gas-phase ion-pair formation e⁻ + SnMe3(NC4H8) → SnMe2(NC4H8)⁺ + CH3⁻ + e⁻, ligand: pyrrolidino by ωB97M-V//ωB97X-D3(BJ) (remark: not checked against measurements) -> thermochemical threshold at 0 K 8.72 eV
antipolar orthorhombic (Pbca) Hf0.5Zr0.5O2 with Ga on 6.25% of the cation sites and compensating vacancies on 1.56% of the O sites, clamped to the polar phase's (001) plane at +3% biaxial strain, in its own lowest orientation, one quasi-random Hf15Zr15Ga2O63 cell by GGA-PBEsol (remark: not checked against measurements) -> short lattice constant of the pseudocubic cell 4.877 Å, median of the three pseudocubic lattice parameters 5.174 Å, largest pseudocubic lattice parameter 5.392 Å
gas-phase ion-pair formation e⁻ + Te(OH)(OMe) → Te(OH)⁻ + OCH3⁺ (rearranged) + e⁻ by ωB97M-V//ωB97X-D3(BJ) (remark: not checked against measurements) -> thermochemical threshold at 0 K 7.68 eV
low-density amorphous InGaZnO₄ (5.53 g/cm³), O atom (bonded to 2 Ga and 1 Zn; 2.91 Å from the defect) at an O vacancy (charge 0; the missing O was bonded to 1 In, 1 Ga and 1 Zn; nearest metals Zn at 1.4 Å, Ga at 1.7 Å, In at 1.9 Å, Zn at 2.8 Å and Zn at 3.4 Å) by LAK on r²SCAN geometries (remark: such values missed their lab check; a learned potential made the glass) -> nuclear quadrupole coupling constant C_Q of ¹⁷O 5.46 MHz
gas-phase reaction CuI + N₂H₄ → Cu(NH₂NH) + HI by PBE0-D3(BJ)//ωB97X-D3(BJ) (remark: the same calculation in ωB97M-V missed its lab check on transition metals' reaction enthalpies) -> reaction enthalpy ΔHr (298 K) 184.4 kJ/mol
amorphous Al2O3 with 7.2 OH per nm², (dimethylamino)trimethylsilane adsorbed, 1.11 nm² cell, gas at 10 Pa by transition-state theory on HSE06-D3(BJ)//r²SCAN+rVV10 (remark: not checked against measurements; one patch of a glass that a learned potential made; the slab has a lower form) -> log10 of the fractional coverage of physisorbed or chemisorbed intact molecules in equilibrium with the gas at 250 °C, not counting reactions -6.2
P_Nb in NbSi₂(101̄2) (Si-terminated, site depth 0.7 Å), P shifts off the site during geometry optimization by rev-vdW-DF2 (remark: this method missed its lab check on pure metals) -> substitutional impurity formation energy (μ_P set by gaseous PH₃ minus 3/2 H₂, μ_Nb by bulk solid Nb) 1.47 eV
gas-phase reaction AlFCl2 → AlCl2 + F by PBE0-D3(BJ) (remark: not checked against measurements) -> BDE_298 612.9 kJ/mol, reaction entropy ΔSr (298 K, 1 bar) 138 J/(mol K)
reaction Ru(C2H5)Cp(CO)2* + O* → Ru(CH3CH)Cp(CO)2* + OH* on Ru(10-15) by rev-vdW-DF2 -> C–H distance in the transition state, breaking bond 1.56 Å, TS H···O distance (bond formation) 1.11 Å, modulus of the imaginary harmonic frequency of the transition structure on a rigid slab 878 cm-1, net Bader charge on the adsorbate in the activated complex -1.26 e, ZPE difference between transition state and initial state -0.08 eV
clean W(110) surface, Cl atom (bonded to Si, and to W of the surface; one of 3 alike) of intact adsorbed SiHCl3, coverage 0.88 × 10¹⁴ cm⁻² by PBEsol ΔSCF on r²SCAN+rVV10 geometries (remark: not checked against measurements; at best metastable, as a reacted form is lower) -> Cl 2p3/2 core-level shift (CLS) from Cl bound to Si in gas-phase SiHCl₃ after conversion to the vacuum scale by adding the adsorbate-free surface's work function -0.98 eV
Al2Y in Fd-3m by r²SCAN -> cell length a 7.8549 Å; vs experimental value: a = 7.857 Å
(3NH₂ + NH₃)/AlN(0001) with one adsorbate on each top-layer Al, C atom (in C5HF6O2, which has no bond to the surface; bonded to O and 2 C; one of 2 alike) of reacted hexafluoroacetylacetone (enol) (split into C5HF6O2 (with no bond to the surface) and H (on N)), coverage 1.00 × 10¹⁴ cm⁻² by PBEsol ΔSCF on r²SCAN+rVV10 geometries (remark: not checked against measurements; the slab has an unscreened polarization field; other products may be lower) -> C 1s ΔBE (ref. C in gas-phase hfacH, bonded to O and 2 C, bonds to non-H atoms 1.23, 1.43 and 1.54 Å) -3.51 eV